First-principles data

When silicon carbide [P-6m2] is calculated with PBE+D4, the calculated Eg is 0.00 eV. Experimentally, SiC (6H) has a band gap of 3.0 eV (approximate value).
We ran GGA-PBE on CdZnSnO4 [Pmma] (-0.8% biaxial strain in the (001) plane) and found that its cell volume per atom is 13.3 Å³/atom.
When ScGa2AlN4 [P-42m] is calculated with DFT-LDA (remark: doubtful: it includes the strain energy of another functional's geometry), the ΔEf is -1.27 eV/atom.
When Li3Pb [Fm-3m] is calculated with GGA-PBEsol, the lattice parameter a is 6.633 Å, the crystallographic density Dx is 5.190 g/cm3 and the mean distance to the closest neighbouring atom is 2.872 Å. Measurements on it find a = 6.687 Å (β-Li3Bi type, X-ray diffraction) and a density of 5.06 g/cm³ (β-Li3Bi type, X-ray density, X-ray diffraction).
We ran WC on vanadium pentoxide [Cm] and found that its calculated Eg is 1.37 eV. When V2O5 (Pmmn) is measured, the optical gap is 2.31 eV (powder, diffuse reflectance).
We ran GGA-PBE on Mn6SnBi [P-6m2] (-1% biaxial strain in the (11-20) plane) and found that its perpendicular strain ε⊥ along the (11-20) normal is 0.825 %.
When GeBiSbTe4 [R3m] is calculated with MACE-MPA-0 (machine-learned potential), the lowest zone-center optical phonon frequency (negative if imaginary) is 16.72 cm-1.
We ran HSE06@PBE on BaSrZrSnO6 [F-43m] and found that its calculated smallest direct gap is 6.167 eV.
When HfTi2MoSi4 [Pmmm] is calculated with GGA-PBE, the ΔEf is -0.38 eV/atom.
When tellurium dioxide [P4_32_12] is calculated with PET-OMAD-S (machine-learned potential), the modulus of rigidity (Hill average) is 31.64 GPa, the E_Hill is 79.43 GPa, the C11 is 62.93 GPa, the C12 is 47.52 GPa, the C13 is 33.23 GPa and the C33 is 153.7 GPa. Experimentally, it has a shear modulus of 19 GPa (paratellurite, 298 K, isotropic average), a Young's modulus of 45 GPa, a C11 of 56 GPa (paratellurite, single crystal, 293 K), a C12 of 48.6 GPa (paratellurite, 298 K), a C13 of 21.8 GPa (single crystal) and a C33 of 106 GPa (tetragonal, single crystal).
We ran rSCAN on Al4N2AsSb [P-42m] and found that its mean density of states in a window of roughly ±0.2 eV centred on EF is 0.224 states/eV per atom.
We ran AM05 on a sheet of Ga3Se2S (+3% biaxial strain in its plane) and found that its E_vac − E_CBM is 4.36 eV.